Simulation summary

formula, space group, system, method, remark, result, experiment
Ga3AlAs4, Pm, +1.5% shear strain between [001] and [100], HSE06, -, computed smallest direct gap 1.222 eV, "Ga0.75Al0.25As (alloy, F-43m): band gap = 1.81 eV (film, 300 K, direct, reflectivity)"
Sn4Ge2Se3Te3, P2/m, at 4 GPa, mBJ, -, computed band gap 0.0 eV, -
Hf3Pt, P63/mmc, at 5 GPa, rSCAN, -, volume 19 Å³/atom, -
Au4InAgSn6, P3m1, -, PBEsol, -, density of states within about 0.4 eV of the Fermi level 0.426 states/eV per atom, -
GaTe, -, "two-dimensional structure, +1% biaxial strain in its plane", PBEsol, -, "hole mass (harmonic mean over directions) 1.774 m_e; energy relative to the unstrained cell 1.388 meV/atom; mean in-plane stress, positive in tension 0.728 N/m", -
Y2PF3, Cmmm, -, PBEsol, -, bulk modulus 67 GPa, -
Sn3In2O6, I4/mmm, on the lattice of Pb3In2O6, HSE06, -, computed smallest direct gap 0.862 eV, -
γ-Nb4N3, I4/mmm, +3% biaxial strain in the (100) plane, PBEsol, -, lattice constant c 8.843 Å; density 8.006 g/cm³; mean distance to the nearest neighbour 2.166 Å; shortest distance from Nb to its first shell of neighbours 2.159 Å; longest distance from Nb to its first shell of neighbours 2.247 Å; strain normal to the (100) plane -1.015 %, "unstrained Nb4N3 (γ, I4/mmm): a = 4.386, c = 8.683 Å; unstrained NbN0.75 (alloy, γ, I4/mmm): density = 8.32 g/cm³ (pycnometric)"
PbSnBr2I2, Pm, -, HSE06@PBE, -, computed band gap 2.4 eV, -
vacancy-ordered double perovskite Cs2PbCl6, -, -, PBE, doubtful, hole mass (harmonic mean over directions) 2.114 m_e, -
Ca2LaRuO6, R-3, -, r²SCAN, -, formation energy -2.7 eV/atom, -
Sc2FeAlO6, C2/m, -, MACE-MPA-0 (machine-learned potential), without LO-TO splitting, highest zone-center phonon frequency 815 cm-1, -
Ge2BiSbS5, Cm, -, PBEsol, -, volume 23 Å³/atom, -
Ca2TiSiO6, P4/mmm, -2.25% uniaxial strain along [001], PBEsol, -, computed band gap 2.2 eV, -
Sr2RuMnO6, I4/m, -, PBE+U, -, largest spin moment on one atom 3.850 μB, -
HfPtSe4, P2/m, -0.5% biaxial strain in the (100) plane, r2SCAN+D3(BJ), -, lattice constant a 6.094 Å; lattice constant b 3.723 Å; lattice constant c 6.163 Å; density 8.191 g/cm³; mean distance to the nearest neighbour 2.563 Å; shortest distance from Hf to its first shell of neighbours 2.652 Å, -
Hf2SSe3, P3m1, -, MACE-MPA-0+D3(BJ) (machine-learned potential), -, formation energy -1.5 eV/atom, -
TaRu3, Pm-3m, -, r2SCAN+rVV10, -, bulk modulus 307 GPa, -
KCdCO3F, P-6m2, -, r²SCAN, -, mean electron effective mass 0.44 m_e, -
SnGeSb4Te8, Cm, -, PBE, -, volume 35 Å³/atom, -
CoPd2Fe, P4/mmm, -, PBE, -, density of states at the Fermi level 0.795 states/eV per atom; mean Fermi velocity 3.311 10⁵ m/s; spin polarisation near the Fermi level -64.58 %; largest spin moment on one atom 3.094 μB, -
VWS2Se2, P3m1, -, r2SCAN+rVV10, -, density of states within about 0.2 eV of the Fermi level 0.111 states/eV per atom; spin polarisation near the Fermi level -49.60 %; largest spin moment on one atom 1.037 μB, -
HfTi2VO8, Cmmm, -, PBEsol, -, computed band gap 0.0 eV, -
CdS, P63mc, "+1.5% uniaxial strain along [0001], other dimensions held", Stillinger-Weber (force field), -, "energy relative to the unstrained cell 2.103 meV/atom; uniaxial stress, positive in tension 1.801 GPa", -
InAlPAs, Pmm2, -, PBE, -, formation energy -0.4 eV/atom, -
Sn2Pb5Si, R3m, -, r²SCAN, -, computed band gap 0.0 eV, -
TaNbS5, Pmm2, -, rSCAN, -, hole mass (harmonic mean over directions) 1.534 m_e, -
HfVO4, Pc, -2% biaxial strain in the (001) plane, r²SCAN, -, net magnetic moment 0.2 μB/atom, -
hexagonal diamond Si, -, -, PET-OMAD-S (machine-learned potential), without LO-TO splitting, highest zone-center phonon frequency 500 cm-1, "highest zone-centre phonon = 516 cm⁻¹ (4-layer polytype, powder, Raman at room temperature)"
SnGe2Se3, Cm, "+1.6% biaxial strain in the (001) plane, other dimensions held", PBE, -, computed band gap 0.3 eV, -
NiFe, R-3m, -1% uniaxial strain along [0001], EAM (force field), -, volume 11 Å³/atom, unstrained NiFe (P4/mmm): volume = 11.49 Å³/atom (diffraction)
huebnerite MnWO4, -, +3% biaxial strain in the (100) plane, PBEsol, -, "hole mass (harmonic mean over directions) 0.987 m_e; largest spin moment on one atom 4.257 μB; energy relative to the unstrained cell 13.29 meV/atom; mean in-plane stress, positive in tension 6.420 GPa", unstrained MnWO4 (P2/c): ordered moment = 4.42 μB (for Mn)